First-principles data

formula, symmetry, system, theory, remark, theoretical Eg [eV], experiment
Ga2PAs, Cm, -, PBE0@PBE, -, 1.62, "GaP0.5As0.5 (alloy, F-43m): band gap = 2.05 eV"
tetragonal CaPbSe₂, No. 123, -, GLLB-SC, -, 1.37, -
tetragonal ordered Hf₀.₇₅Ti₀.₂₅O₂, No. 115, -, DFT (PBEsol), -, 2.32, -
orthorhombic ordered PbS₀.₁₂₅Se₀.₈₇₅, No. 38, +1% uniaxial strain along [100], rev-vdW-DF2, -, 0.32, -
Ga5AlP6, Cm, "+2% biaxial strain in the (001) plane, other dimensions held", PBE0@PBE, -, 2.83, -
K2TeOF4, Cmcm, at 5 GPa, HSE06@PBE, -, 6.36, -
BaMgPCl, P4/nmm, -, DFT (PBE), -, 0.00, -
TiSn2Si3O12, P2, "+2% biaxial strain in the (100) plane, other dimensions held", DFT (PBE), -, 3.44, -
tetragonal ordered PbTi₀.₅Zr₀.₅O₃, No. 124, -, PBE0, -, 3.91, -
orthorhombic ordered Zr₀.₅Ti₀.₅O₂, No. 51, -4.5% biaxial strain in the (001) plane, HSE06 hybrid DFT, -, 4.07, "unstrained Zr0.5Ti0.5O2 (alloy, Pbcn): band gap = 3.65 eV (diffuse reflectance at room temperature)"
AgCuAl, P3m1, at 3 GPa, r2SCAN meta-GGA, -, 0.00, -
PtS2, P-3m1, -, r2SCAN+rVV10, doubtful: it relaxed to a cell whose proportions differ from the given one's by over 8%, 0.80, "band gap = 0.7 eV (powder, quoted from Hulliger)"